Simulation summary

[WC] zinc-blende aluminum antimonide (110) surface, 15.2 Å film: electron affinity = 4.39 eV; vs measured: electron affinity = 3.6 eV ((110) face, photoelectric threshold minus the band gap)
[PET-OMAD-S (machine-learned potential)] cubic IrSn2 (space group Fm-3m, No. 225): volume = 21.2 Å³ per atom; vs measured: volume = 21.22 Å³/atom (diffraction)
[DFT (LDA)] CuSn4 (space group Ccce): density of states within about 0.2 eV of the Fermi level = 0.418 states/eV per atom
[r2SCAN+SOC] rhombohedral ordered Hf0.2Ti0.8N (space group R-3m, No. 166), neutral titanium-on-hafnium antisite, 40-atom cell: density of states within about 0.4 eV of the Fermi level = 0.402 states/eV per atom
[WC] tetragonal BrClLi6O2 (space group P4/mmm, No. 123), neutral chlorine-on-bromine antisite, 40-atom cell, from the pure elements (remark: doubtful: it includes the strain energy of another functional's geometry): formation energy = -0.43 eV
[DFT (r2SCAN)] orthorhombic InN3Sc2 (010) surface (space group Immm, No. 71), 4.6 Å film: mean distance to the nearest neighbour = 2.192 Å, distance between the film's outermost nuclei = 2.456 Å, shortest distance between two atoms = 2.149 Å
[DFT (LDA)] tetragonal Al4CuTi (space group P4/nmm, No. 129), substitutional tantalum impurity at the titanium site, 1 in 4 (remark: doubtful: it includes the strain energy of another functional's geometry): substitution energy = 0.59 eV
[DFT (PBEsol)] hexagonal CuIr (space group P-6m2, No. 187) (remark: without LO-TO splitting): highest zone-center phonon = 249 cm⁻¹
[DFT (PBEsol)] tetragonal ordered Hf0.5Ti0.5Se2 (space group I41/amd, No. 141): volume = 25.1 Å³ per atom
[DFT (PBEsol)] AlNaSi, thin film exposing the (100) face, about 8 Å thick: electron affinity = 3.28 eV
[PW91] MnCoPt3Ni3 (space group P4mm): density of states within about 0.4 eV of the Fermi level = 1.178 states/eV per atom, spin polarisation near the Fermi level = -33.78 %, largest spin moment on one atom = 3.373 μB
[DFT (PBEsol)] Bi2LaLi3, thin film exposing the (10-10) face, about 12 Å thick, with Cu for the outermost Li (remark: doubtful: the gap is so narrow that the bands may be crossed or inverted): calculated smallest direct gap = 0.114 eV
[DFT (PBEsol)] NaInSe2 (space group R-3m), P substituting for Se, 1 in 14: net spin moment of the cell = 0.995 μB, largest spin moment on one atom = 0.105 μB
[DFT (PBEsol)] Bi4Se3SI4 (space group Pm): formation energy = -0.53 eV per atom
[EAM (force field)] hcp Ni (space group P63/mmc), (0001) surface, 16.1 Å film: surface energy = 1.75 J/m²; vs measured: Ni (Fm-3m): mean surface energy = 2.28 J/m² (solid-vapor surface)
[RPBE] orthorhombic tantalum(V) nitride (010) surface, 10.2 Å film: ionization energy = 5.98 eV; vs measured: Ta3N5 (orthorhombic, Cmcm): ionisation energy = 6.2 eV (nanostructure, UPS)
[DFT (r2SCAN)] monoclinic AsGa3In3PSb4 (space group Cm, No. 8) (remark: doubtful: it includes the strain energy of another functional's geometry): formation energy = -0.25 eV per atom
[HSE06@PBE] tetradymite-type Bi2Se2Te, freestanding sheet, 3 layers: electron affinity = 4.61 eV
[DFT (LDA)] monoclinic AlGaLi2O4 (010) surface (space group C2/m, No. 12), 4.3 Å film: ionization energy = 5.64 eV
[DFT (r2SCAN)] hexagonal AlCu (11-20) surface (space group P-6m2, No. 187), 6.9 Å film: density of states within about 0.2 eV of the Fermi level = 0.323 states/eV per atom
[PBE0@PBE] monoclinic BMgNaO3 (space group C2/c, No. 15), substitutional germanium impurity at the boron site, 16.7% Ge (remark: doubtful): calculated widest gap near the Fermi level = 2.703 eV
[PBE+D2] beta-silicon carbide, substitutional germanium impurity at the silicon site, 1 in 16: calculated widest gap near the Fermi level = 1.404 eV, calculated gap between filled and empty levels = 1.404 eV; vs measured: undoped SiC (β (cubic, diamond-type), F-43m): band gap = 2.2 eV
[DFT (LDA)] tetragonal NiSiTi (100) surface (space group P4/nmm, No. 129), 5.4 Å film: density of states within about 0.2 eV of the Fermi level = 1.016 states/eV per atom
[DFT (PBE)] hexagonal samarium (0001) surface (space group P63/mmc, No. 194), 6.1 Å film: density of states within about 0.2 eV of the Fermi level = 7.411 states/eV per atom, spin polarisation near the Fermi level = 84.30 %, largest spin moment on one atom = 5.719 μB
[DFT (PBEsol)] α-cristobalite silica (space group P41212, No. 92), neutral oxygen self-interstitial, 24-atom cell, Si-rich (remark: doubtful): formation energy = 6.10 eV
[PBE+D3(BJ)] fcc silver: volume = 17.1 Å³ per atom; vs measured: volume = 17.06 Å³/atom (diffraction)
[RPBE] trigonal CdMg2S4Zn (11-20) surface (space group P3m1, No. 156), 4.0 Å film: electron affinity = 2.85 eV
[PBE+D3(BJ)] monoclinic ordered Sn0.5Ge0.5Se2 (space group C2/m, No. 12): volume = 23.9 Å³ per atom
[rVV10] 2H-molybdenum disulfide, neutral lithium interstitial, 24-atom cell: calculated widest gap near the Fermi level = 0.752 eV, calculated gap between filled and empty levels = 0.000 eV
[DFT (PBEsol)] hexagonal GeLiTl (space group P63mc, No. 186): elastic constant C33 = 76.29 GPa, elastic constant C44 = 18.55 GPa
[DFT (PBE)] tetragonal ordered Mg0.5Hg0.5Se (space group P-4m2, No. 115), substitutional antimony impurity at the selenium site, 1 in 16: lattice constant a = 4.375 Å, lattice constant c = 6.095 Å, mean distance from the doped site to its 4 nearest neighbours = 2.770 Å, change in volume per atom = 1.430 %
[RPBE] HfZrO4, (001) film, about 8 Å thick ({101} on the underlying tetragonal axes), with S for the outermost O: electron affinity = 4.68 eV